{"formula": "ordered Ge0.5Si0.5O2", "sg": "Cmmm", "xc": "PBE", "remark": "without LO-TO splitting", "highest optical phonon frequency at Γ [cm-1]": 853}
{"formula": "GeSi5", "sg": "P2/m", "case": "at 1 GPa", "xc": "SevenNet-0 (machine-learned potential)", "remark": "without LO-TO splitting", "highest optical phonon frequency at Γ [cm-1]": 409}
{"formula": "CsKPtF6", "sg": "F-43m", "xc": "PBE", "remark": "doubtful; without LO-TO splitting", "highest optical phonon frequency at Γ [cm-1]": 550}
{"formula": "ordered Cd0.5Hg0.5BrI", "sg": "Pmm2", "xc": "PBE+D3(BJ)", "remark": "without LO-TO splitting", "highest optical phonon frequency at Γ [cm-1]": 173}
{"formula": "C2 K2 Pt1", "sg": "P-3m1", "case": "biaxially strained by +4.5% in the (11-20) plane", "xc": "PET-OMat-S (machine-learned potential)", "remark": "without LO-TO splitting", "highest optical phonon frequency at Γ [cm-1]": 1696, "observed": "unstrained C2 K2 Pt1 (P-3m1): highest zone-centre phonon 1840 cm⁻¹ (powder, Raman)"}
{"formula": "ordered Si0.5Ge0.5", "sg": "Imm2", "case": "biaxially strained by -1.5% in the (100) plane", "xc": "Tersoff (force field)", "remark": "without LO-TO splitting", "highest optical phonon frequency at Γ [cm-1]": 537, "observed": "Si0.5Ge0.5 (diamond-type random alloy, Fd-3m): highest zone-centre phonon 490 cm⁻¹ (film, 300 K, Raman scattering)"}
{"formula": "4H-germanium carbide", "sg": "P6_3mc", "case": "biaxially strained by -1% in the (0001) plane", "xc": "r2SCAN", "remark": "without LO-TO splitting", "highest optical phonon frequency at Γ [cm-1]": 792}
{"formula": "ordered Ge0.125Si0.875C", "sg": "P3m1", "xc": "SevenNet-l3i5 (machine-learned potential)", "remark": "without LO-TO splitting", "highest optical phonon frequency at Γ [cm-1]": 907}
{"formula": "ordered Hf0.5Zr0.5NiSi2", "sg": "Pm", "xc": "PET-OMat-S (machine-learned potential)", "remark": "without LO-TO splitting", "highest optical phonon frequency at Γ [cm-1]": 401}
{"formula": "ordered W0.5Mo0.5O3", "sg": "Pmm2", "xc": "PBE", "remark": "without LO-TO splitting", "highest optical phonon frequency at Γ [cm-1]": 935}
{"formula": "L12-ordered Fe3Au", "xc": "PBE", "remark": "without LO-TO splitting", "highest optical phonon frequency at Γ [cm-1]": 269}
{"formula": "gamma-TiH", "sg": "P42/mmc", "xc": "WC", "remark": "without LO-TO splitting", "highest optical phonon frequency at Γ [cm-1]": 1463}